DFT results

LaPaO4 [P4/mmm] by r2SCAN meta-GGA → atomic volume 14.0 Å³/atom
CaHf4Mo4Sn3B12 [P-3m1] by DFT (PBEsol) → atomic volume 12.7 Å³/atom
Tl2Ti4O9 [P-1] by r2SCAN+rVV10 → atomic volume 13.7 Å³/atom; vs experimental value: Tl2Ti4O9 (C2/m): volume 13.78 Å³/atom (diffraction)
CsThPa2O3N3 [C2/m] by r2SCAN+rVV10 → atomic volume 18.1 Å³/atom
tetragonal ScClF2 [P4/mmm] by HSE06+D3 → atomic volume 21.7 Å³/atom
monoclinic OsRh31Ge16 [Pm] by r2SCAN meta-GGA → atomic volume 13.9 Å³/atom
tetragonal Ti6Ni17Ge4Si3 [I4mm] by DFT (PBEsol) → atomic volume 11.9 Å³/atom
MgHg2Cd8RhS12 [P1] by r2SCAN+rVV10 → atomic volume 24.5 Å³/atom
As2SeS2 [P21/c] by r2SCAN+rVV10 → atomic volume 24.1 Å³/atom
MoGeSi [I4mm] by r2SCAN meta-GGA → atomic volume 14.2 Å³/atom
K3PtHS2O6Cl2 [Cmc21] by r2SCAN meta-GGA → atomic volume 18.4 Å³/atom; vs experimental value: volume 18.66 Å³/atom (diffraction)
tetragonal Mn15O16 [P4/mmm] by r2SCAN+U → atomic volume 11.1 Å³/atom
ZrTiGeO6 [P321] by DFT (PBEsol) → atomic volume 10.7 Å³/atom
tetragonal TiCoGa5 [I4/mmm] by r2SCAN meta-GGA → atomic volume 15.1 Å³/atom
Ti12AgC8O8 [R-3m] by r2SCAN meta-GGA → atomic volume 11.7 Å³/atom
monoclinic CsAsS3 [C2/m] by r2SCAN+rVV10 → atomic volume 30.9 Å³/atom
monoclinic AgCuSiS3 [Cc] by HSE06 hybrid DFT → atomic volume 19.6 Å³/atom
orthorhombic Cr2FeC2 [Cmcm] by r2SCAN meta-GGA → atomic volume 9.0 Å³/atom
cubic Ca3Mg3Te2O12 [Ia-3d] by r2SCAN+rVV10 → atomic volume 12.4 Å³/atom
trigonal Ni2AlSe4 [P-3m1] by r2SCAN+rVV10 → atomic volume 19.3 Å³/atom
tetragonal SrCu2O2 [I4_1/amd] by r2SCAN+rVV10 → atomic volume 14.3 Å³/atom
rhombohedral ScGaO3 [R3c] by r2SCAN meta-GGA → atomic volume 10.6 Å³/atom
rhombohedral GaRhTe3 [R3m] by r2SCAN+rVV10 → atomic volume 27.6 Å³/atom
monoclinic InGaTa4Te4 [P2/m] by r2SCAN meta-GGA → atomic volume 28.0 Å³/atom